Simulation summary

crystal & symmetry & case & method & result & experimental value \\
\hline
Cu3NaO2 & R-3m, #166 & - & SevenNet-0 (machine-learned potential) & Hill-averaged shear modulus G_H 3.49 GPa; Young's modulus (Voigt–Reuss–Hill average) 10.31 GPa; single-crystal elastic constant C11 81.32 GPa; single-crystal elastic constant C12 77.59 GPa; single-crystal elastic constant C13 61.82 GPa; single-crystal elastic constant C33 70.37 GPa & - \\
N2NbZr & P4/mmm, #123 & - & PET-OMAD-S (machine-learned potential) & atomic volume 11 Å³ per atom & - \\
WMo3Se6Te2 & P3m1 & +2% uniaxial strain along [1-100] & optB88-vdW & harmonic mean of the directional hole effective masses 1.081 m_e & - \\
CO4Si & P2_1, #4 & biaxially strained by +0.8% in the (010) plane & PET-MAD-S 1.6 (machine-learned potential) & strain energy per atom 0.743 meV per atom; direction-averaged in-plane stress σ_ip (positive for tension) 1.382 GPa & - \\
Cd4MgTe6Zn & Cm, #8 & - & DFT-PBE & calculated band gap E_g 0.8 eV & - \\
3C-CSi & - & uniaxial strain ε = -1% along [001] & Tersoff (force field) & atomic volume 10 Å³ per atom & unstrained CSi (F-43m): volume 10.35 Å³/atom (diffraction) \\
O2SeW & P4/mmm, #123 & - & DFT-PBE & atomic volume 18 Å³ per atom & - \\
Al3BN4 & P-43m, #215 & - & HSE06@PBE & calculated direct gap E_g,dir 4.674 eV & - \\